First-principles data

| crystal | space group | system | functional | remark | result | experimental value |
|---|---|---|---|---|---|---|
| SiO2 | Ima2 | - | DFT-LDA | - | mean atomic volume 16.6 Å^3/atom | SiO2 (P3221): volume 12.58 Å³/atom (298 K, diffraction) |
| InGa2AlSe6 | R3 | -2% uniaxial strain along [0001] | GGA-PBEsol | - | length of lattice vector a 6.607 Å; c 17.33 Å; D_calc 5.742 g/cc; ⟨dNN⟩ 2.545 Å; shortest bond length from Ga to its first coordination sphere 2.540 Å; maximum first-shell bond length around gallium 2.665 Å | - |
| monoclinic HfSnS₄ | Pc | - | GW (G0W0@PBE) | - | calculated bandgap energy 0.75 eV | - |
| NaYAsBr | R3m | - | GGA-PBE | - | mean atomic volume 28.0 Å^3/atom | - |
| BiSbTe3 | R3m | at 6 GPa | GGA-PBEsol | - | mean atomic volume 28.6 Å^3/atom | - |
| rhombohedral GeCSi₄N₈ | R3m | - | PET-OMAD-S (machine-learned potential) | - | lowest optical-branch frequency at the BZ center (negative for an imaginary mode) 161.8 cm^-1 | - |
| orthorhombic B₃N₂P | Imm2 | - | PET-MAD-S 1.6 (machine-learned potential) | without LO-TO splitting | maximum zone-center phonon frequency (no LO-TO splitting) 1043 cm^-1 | - |
| MnBiSbSe₄ | - | two-dimensional crystal | GGA-PBE | - | largest local magnetic moment (spin contribution) 4.264 Bohr magnetons | - |
| trigonal GaInAlN₃ | P3m1 | - | revPBE | - | calculated bandgap energy 1.29 eV | - |
| hexagonal BeSc₂P₂S | P6̄m2 | external pressure of 6 GPa | r²SCAN | - | orientationally averaged effective hole mass (harmonic average) 0.381 m0 | - |
| trigonal Ga₃PAs₂ | P3m1 | - | PBE+D3(BJ) | - | elastic tensor component C33 150.9 GPa; elastic tensor component C44 39.07 GPa; Hill-averaged Poisson ratio 0.253; estimated Vickers hardness (empirical correlation) 6.679 GPa; longitudinal wave velocity of the polycrystalline aggregate 5.254 km s⁻¹; transverse sound velocity vt of the polycrystalline aggregate 3.023 km s⁻¹ | - |
| rhombohedral Co₂PtNi₂ | R3m | +2.4% biaxial strain parallel to (0001) | EAM (force field) | - | mean atomic volume 12.1 Å^3/atom | - |
| trigonal ordered Hg₀.₅Zn₀.₅Se | P3m1 | - | r²SCAN | - | lowest optical-branch frequency at the BZ center (negative for an imaginary mode) 30.21 cm^-1 | - |
| trigonal CsRbHfF₆ | P3m1 | - | HSE06@PBE | - | calculated Eg (direct) 9.215 eV | - |
| cubic V₄N | Pm3̄m | - | GGA-PBE | - | length of lattice vector a 3.937 Å; D_calc 5.925 g/cc; ⟨dNN⟩ 2.132 Å | - |
| tetragonal Sr₂TiSnO₆ | I4/m | +1% biaxial strain parallel to (001) | GLLB-SC | - | me* 0.67 m0 | - |
| trigonal Al₂NP | P3m1 | - | GGA-PBE | - | mean atomic volume 15.3 Å^3/atom | - |
| MnFeTi4O8 | F-43m | - | GGA-PBE | - | net magnetic moment μ 0.42 Bohr magnetons per atom | - |
| monoclinic Bi₄Te₃SSe₂ | Pm | -2% uniaxial deformation along [001] | HSE06@PBE | - | calculated Eg (direct) 0.956 eV | - |
| Ga3AsSb2 | I-4m2 | +3% biaxial strain in the (001) plane | LAK | - | mean in-plane stress σ∥ (positive = tensile) 2.636 GPa | - |
| trigonal ZrNb₃Mo₂N₆ | P3m1 | -1.2% biaxial strain parallel to (0001) | GGA-PBE | - | mean atomic volume 10.7 Å^3/atom | - |
| rhombohedral K₅CuSb₂ | R3̄m | biaxially strained by +2.4% in the (0001) plane, cell otherwise fixed | vdW-DF-cx | - | me* 0.19 m0 | - |
| tetragonal PbSrSn₂O₆ | P4/mmm | - | GGA-PBEsol | - | Hill-averaged shear modulus GH 89.86 GPa; E_VRH 227.0 GPa; elastic tensor component C11 299.2 GPa; elastic tensor component C12 90.08 GPa; elastic tensor component C13 89.70 GPa | - |
| monoclinic Pt₃NiSi₄ | Pm | -1% biaxial strain parallel to (001) | GGA-PBEsol | - | density of states N(E) averaged over approximately EF ± 0.2 eV 0.278 states/eV per atom; energy relative to the unstrained structure 2.652 meV/atom; mean in-plane stress σ∥ (positive = tensile) -3.000 GPa | - |